First-principles data

Sr [Fm-3m] was studied in MS2, where its bulk elastic modulus equals 12 GPa. When Sr (Fm-3m) is measured, the bulk modulus is 11.61 GPa.

rock-salt RbCl [Fm-3m] was studied in PET-OMat, Reuss's bound at 300 K, on a structure that the potential relaxed and DFT didn't, where its bulk elastic modulus equals 12 GPa. In experiments on it, the bulk modulus is 15.6 GPa (rocksalt, 293 K).

Cu2 Y1 [Imma] was studied in revTPSS, where its bulk elastic modulus equals 94 GPa.

Within GGA-PBEsol, γ′-Ni3Al [Pm-3m] is found to have a bulk elastic modulus of 205 GPa. As measured, Ni3Al (Pm-3m) has a bulk modulus of 171 GPa.

Ho1 O4 P1 [I41/amd] was studied in HSEsol, where its bulk elastic modulus equals 165 GPa. Measurements on it find a bulk modulus of 152 GPa (zircon, single crystal, 300 K, high-pressure single-crystal XRD).

Within PBE0, Reuss's bound, as under hydrostatic pressure, rhombohedral Sb [R-3m] is found to have a bulk elastic modulus of 31 GPa. As measured, it has a bulk modulus of 38.3 GPa (298 K).

skutterudite RhSb3 was studied in PET-MAD, Reuss's bound at 300 K, on a structure that the potential relaxed and DFT didn't, where its bulk elastic modulus equals 87 GPa. In experiments on it, the bulk modulus is 95 GPa (skutterudite).

Within r²SCAN, TbIG (Tb3Fe5O12) is found to have a bulk elastic modulus of 167 GPa.